DFT results

We ran rVV10 on monoclinic Sn2CdI6 (space group C2/m, no. 12) and found that its computed band gap is 1.27 eV. When monoclinic Y2O3 (space group C2/m) is calculated with HSE06, the computed band gap is 5.61 eV. In the lab, Y2O3 (cubic, Ia-3) shows a band gap of 5.6 eV. We ran HSE06 on trigonal ordered AlP0.5As0.5 (space group P3m1, no. 156) (-1.5% strain applied along the [0001] axis) and found that its computed band gap is 2.37 eV. We ran HSE06 on rhombohedral GaCdSbSe (space group R3m, no. 160) (under biaxial strain of -3% in the (0001) plane, other dimensions fixed) and found that its computed band gap is 1.00 eV. We ran HISS on Ni4Sn5Ge3 (space group P-43m) (+1.6% uniaxial strain along [001]) and found that its computed band gap is 0.00 eV. We ran evGW@r2SCAN on RhSbSe (space group P213) and found that its computed band gap is 1.43 eV. We ran vdW-DF on ScIr2Ga2 (space group I4/mmm) and found that its computed band gap is 0.00 eV. We ran SOGGA on YNbO4 (space group P2/c) (+2.4% uniaxial strain along [100]) and found that its computed band gap is 3.35 eV. In the lab, unstrained YNbO4 (monoclinic fergusonite, C2/c) shows a band gap of 4.55 eV (powder, UV-vis diffuse reflectance). When monoclinic Ga2Ba2O5 (space group C2/m, no. 12) is calculated with TASK, the computed band gap is 4.63 eV. When Nb2C (space group P-3m1) is calculated with HISS, the computed band gap is 0.00 eV. Experiment gives NbC0.5 (alloy, orthorhombic) a band gap of 0 eV (a metal, no gap). We ran PBEsol+DMFT on Y2Ni3P4 (space group P-4m2) and found that its computed band gap is 0.00 eV. When InAl3Sb4 (space group Pmm2) (-1.6% uniaxial strain along [100]) is calculated with HSE06, the computed band gap is 1.37 eV. We ran HSE06 on PdSn2 (space group Fm-3m) (-3% uniaxial strain along [001]) and found that its computed band gap is 0.00 eV. Measurements on unstrained PdSn2 (I41/acd) find a band gap of 0 eV (a metal, no gap). When Nb3Mo4 (space group R-3m) is calculated with PBEsol, the computed band gap is 0.00 eV. We ran PBEsol+DMFT on tetragonal Ta2TiHfGe2 (space group P4mm, no. 99) and found that its computed band gap is 0.00 eV. When rhombohedral ZnMg3STe3 (space group R3m, no. 160) is calculated with GW (G0W0 from HSE06), the computed band gap is 3.09 eV. When rhombohedral Al5In2P4As3 (space group R3m, no. 160) is calculated with LDA, the computed band gap is 0.66 eV. When tetragonal Al3NiCoRu (space group P4mm, no. 99) ((001)-plane biaxial strain: -1%) is calculated with HSE12, the computed band gap is 0.00 eV. When monoclinic Cd2Si2PSbAs2 (space group C2, no. 5) is calculated with HSE06, the computed band gap is 1.28 eV. When rhombohedral SnPbSSe (space group R3m, no. 160) (-0.8% strain applied along the [1-100] axis) is calculated with r2SCAN+rVV10 (remark: doubtful: the gap is so narrow that the bands may be crossed or inverted), the computed band gap is 0.12 eV. When Zr2NbIn (space group P4/mmm) is calculated with LDA, the computed band gap is 0.00 eV. We ran GW (G0W0 from r2SCAN) on tetragonal AgBO2 (silver metaborate) (space group I-42d, no. 122) and found that its computed band gap is 2.97 eV. We ran HISS on monoclinic SnGe3SeTe3 (space group Pm, no. 6) and found that its computed band gap is 0.80 eV. When tetragonal VZrP (space group I4/mmm, no. 139) is calculated with PBEsol+DMFT, the computed band gap is 0.00 eV. When AsSeCl (space group P3m1) is calculated with HSE03, the computed band gap is 1.61 eV. When SrNiF6 (space group R-3m) (at 12 GPa) is calculated with M11, the computed band gap is 9.64 eV. We ran HSE06 on hexagonal Nb3Ta4 (space group P6/mmm, no. 191) (under biaxial strain of -3.6% in the (0001) plane, other dimensions fixed) and found that its computed band gap is 0.00 eV. We ran optB88-vdW on tetragonal AlGa2InSb4 (space group P-42m, no. 111) ((001)-plane biaxial strain: -1%) and found that its computed band gap is 0.00 eV. When orthorhombic CdBeSeTe (space group Pmm2, no. 25) is calculated with HISS, the computed band gap is 2.20 eV. We ran GLLB-SC on orthorhombic Zn3BeS2Se2 (space group Cmm2, no. 35) (under biaxial strain of +1% in the (001) plane, other dimensions fixed) and found that its computed band gap is 3.47 eV. When B19 PdTi (space group Pmma, no. 51) (+1.12% shear, axes [001] and [100]) is calculated with PBEsol, the computed band gap is 0.00 eV. We ran HSE06 on YVS4 (space group I41/amd) and found that its computed band gap is 1.43 eV.